Calculated properties

Crystal, Symmetry, Case, Functional, Remark, Result, observed
Ca2SrWO6, #12, -, r2SCAN+D3(BJ), -, energy of formation -3.0 eV/atom, -
LaAlSe2, #4, -, PET-MAD-S 1.6 (machine-learned potential), without LO-TO splitting, top optical phonon 311 cm-1, -
cesium hydrogen fluoride (CsHF2), #166, -, r2SCAN+rVV10+SOC, -, hole mass (harmonic mean over directions) 3.486 m_e, -
W4Cu, I4/m, -, EAM (force field), -, volume 15 Å³/atom, -
BaAu3Ga2, #191, -, DFT-r2SCAN, -, energy of formation -0.5 eV/atom, -
Hf2TaNi, P4/mmm, -, DFT-r2SCAN, -, lowest optical phonon at the zone centre (negative if imaginary) 86.52 cm⁻¹, -
ZnO, F-43m, +1.12% shear strain between [001] and [110], PET-OMat-S (machine-learned potential), -, mean lattice thermal conductivity at 300 K 51.55 W/(m K); mean lattice thermal conductivity at 300 K with a single isotope of each element 56.74 W/(m K), "unstrained ZnO (wurtzite, P63mc): thermal conductivity = 60 W/(m K) (300 K)"
orthorhombic perovskite cadmium metatitanate, #62, -, PBEsol+U, -, calculated band gap 2.7 eV, "band gap = 2.8 eV (powder, diffuse reflectance)"